Formula & Space group & Case & experimental value & Functional & Result \\
\hline
(100) Cu2ZnSnTe2Se2 surface & C2 & - & - & r2SCAN+rVV10 & ionization potential 4.85 eV \\
Ag2GaBS4 & I-4 & - & - & Boltzmann equation in r2SCAN & share of the lattice thermal conductivity that is tunnelling between modes at 300 K by the Boltzmann equation in r2SCAN 14.43 %; ratio of the best direction's lattice thermal conductivity to the worst's at 300 K by the Boltzmann equation in r2SCAN 1.29; lattice thermal conductivity in its worst direction at 300 K by the Boltzmann equation in r2SCAN 0.80 W/(m K); mean width of the phonons, as a share of their frequency, at 300 K by the Boltzmann equation in r2SCAN 3.56 %; mean lattice thermal conductivity at 300 K by the Boltzmann equation in r2SCAN 0.96 W/(m K) \\
(11-22) Ca2Au7Al3 surface & P-6m2 & - & - & r2SCAN meta-GGA & surface energy 0.76 J/m² \\
MnCu8 & I4/mmm & - & - & r2SCAN, from the optical spectrum & plasma energy of the free electrons 5.77 eV \\
CaAl2O4 & P21 & - & - & r2SCAN+rVV10 & lowest optical vibration 91 cm⁻¹; highest vibration at Γ, with the longitudinal shift 949 cm⁻¹; total width of the hyperbolic ranges 437 cm⁻¹; lowest polar vibration 91 cm⁻¹ \\
Ca3SbBO3 & P63/mmc & gap: G0W0, wavelength: 589, thickness: 500 & - & r2SCAN with independent particles and G0W0's gap, at 589 nm & refractive index at 589 nm, if that lies below the direct gap 2.28; birefringence at 589 nm, if that lies below the direct gap 0.075 \\
(10-16) YPd2In surface & P63/mmc & - & - & r2SCAN meta-GGA & surface energy 1.26 J/m² \\
inverse spinel dizinc stannate & Imma & - & - & HSE06, with r2SCAN's spin-orbit correction & computed band gap in the photodiode 2.82 eV \\
ZnF2 & Pbcn & - & ZnF2 (P42/mnm): volume 11.56 Å³/atom (diffraction) & first-order quasi-harmonic phonons in HSE06 (with r2SCAN's k-mesh correction) & volume at 300 K with vibrations by HSE06 11.75 Å³ per atom; share of the positive part of the expansion at 300 K that modes with a negative Grüneisen parameter cancel, by HSE06 0.00 % \\
BaRhBi & C2/m & - & - & DFT (PBEsol) & volume 28.7 Å³ per atom \\
C15 MgCu2 & - & - & - & r2SCAN+rVV10, from the Fermi surface & mean plasma frequency 7.86 eV \\
CdZn4Se4S & Imm2 & - & - & at 0 K, r2SCAN & largest clamped Pockels coefficient r 3.07 pm/V; largest clamped n³r over the permittivity along the field 5.04 pm/V; clamped n³r in the best direction 47.8 pm/V \\
strontium hexagallate magnetoplumbite & - & - & - & the Bethe-Salpeter equation (on r2SCAN's bands) & binding energy of the lowest singlet exciton by the Bethe-Salpeter equation 0.231 eV; separation of the lowest singlet from the first that isn't dark 217 meV \\
alpha-Ga4GeO8 & - & - & - & r2SCAN meta-GGA & lattice thermal conductivity in its best direction at 300 K by the Boltzmann equation in r2SCAN 22.60 W/(m K) \\
α-anhydrous cadmium sulfate & - & - & density 4.69 g/cm³ (orthorhombic, 298 K) & r2SCAN meta-GGA & density 4.71 g/cm³; energy above competing phases -91 meV/atom; cohesive energy 4.07 eV/atom \\
Ta4SnC2 & Cmcm & element: Ta & - & r2SCAN, harmonic & root-mean-square displacement of Ta along one axis at 298 K by r2SCAN 0.064 Å \\